First-principles data

crystal & symmetry & system & functional & remark & result & observed \\
\hline
PbB2SnO6 & #148 & - & PW91 & - & hole mass (harmonic mean over directions) 1.855 m_e & - \\
B2 CoAl & - & on the lattice of CoFe & DFT (PBE) & - & mean distance to the nearest neighbour 2.461 Å; mean distance from the Al site to its 8 nearest neighbours 2.461 Å & - \\
NbPtSe2Te2 & #10 & - & PBE+D3(BJ) & - & shortest distance from Te to its first shell of neighbours 2.695 Å; longest distance from Te to its first shell of neighbours 2.773 Å & - \\
gold indium chloride (AuInCl4) & #12 & - & PBE+D3(BJ) & doubtful & hole mass (harmonic mean over directions) 3.512 m_e & - \\
TaNb2AsO10 & #38 & - & optB88-vdW & - & hole mass (harmonic mean over directions) 1.951 m_e & - \\
zinc cobalt oxide (Zn4Co6O13) & #42 & - & r2SCAN meta-GGA & - & largest spin moment on one atom 2.850 μB & - \\
PtO2 & - & sheet & PW91 & without LO-TO splitting & highest zone-center phonon frequency 568 cm-1 & - \\
PbCdSeTe & #160 & - & DFT (PBE) & - & computed band gap 0.2 eV & - \\
MoNbO4 & Cmmm & - & revTPSS & - & density of states within about 0.2 eV of the Fermi level 0.583 states/eV per atom & - \\
h-BN & P63/mmc & -2% uniaxial strain along [11-20] & r2SCAN meta-GGA & doubtful & hole mass (harmonic mean over directions) 0.992 m_e & - \\
trigonal Se & P3221 & - & DFT-LDA & - & volume 23 Å³/atom & volume 27.26 Å³/atom (diffraction) \\
indium gallium phosphide (InGaP2) & #156 & +1.6% biaxial strain in the (0001) plane & PET-OMat-S (machine-learned potential) & - & volume 24 Å³/atom & - \\
MnFePt3Ni3 intermetallic & #115 & - & RPBE & - & density of states within about 0.2 eV of the Fermi level 0.609 states/eV per atom; spin polarisation near the Fermi level -32.94 %; largest spin moment on one atom 3.810 μB & - \\
HfGeO4 & #47 & - & MACE-MPA-0 (machine-learned potential) & - & volume 11 Å³/atom & HfGeO4 (I41/a): volume 10.34 Å³/atom (diffraction) \\
thortveitite-type In2Ge2O7 & #12 & +1.5% biaxial strain in the (001) plane & DFT-LDA & - & computed band gap 1.7 eV & unstrained In2Ge2O7 (C2/m): band gap 4.43 eV \\
wurtzite CdTe & P63mc & +3% biaxial strain in the (0001) plane & HSE06@PBE & - & computed band gap 1.1 eV & CdTe (P63mc): band gap 1.47 eV (film, UV-Vis absorption) \\